rhombohedral Cd4HgSSe4 in R3m, No. 160, under an applied pressure of 4 GPa / PBEsol / a-axis length 4.188 angstrom / c-axis length 51.25 angstrom / ρ 6.386 g/cm³ / mean NN distance 2.552 angstrom / shortest Se–neighbor distance in the first coordination shell 2.574 angstrom / largest Se–ligand distance in the first coordination shell 2.592 angstrom
hexagonal beryllium hafnium aluminum antimonide (Be2Hf2AlSb) in P-6m2, No. 187, under biaxial strain of +0.8% in the (0001) plane / LDA / a-axis length 3.947 angstrom / c-axis length 7.014 angstrom / ρ 9.189 g/cm³ / mean NN distance 2.464 angstrom / shortest Hf–neighbor distance in the first coordination shell 2.834 angstrom / largest Hf–ligand distance in the first coordination shell 2.918 angstrom
Ag2MnGeTe4 in I-42m / PET-OMat-S (machine-learned potential) (remark: not the ground state) / V/N 26.6 Å³ per atom
hexagonal lanthanum potassium oxide (LaKO2) in P63/mmc, No. 194, under an applied pressure of 1.5 GPa / PBEsol / V/N 21.3 Å³ per atom; vs measured: LaKO2 (R-3m) at ambient pressure: volume = 18.49 Å³/atom (diffraction)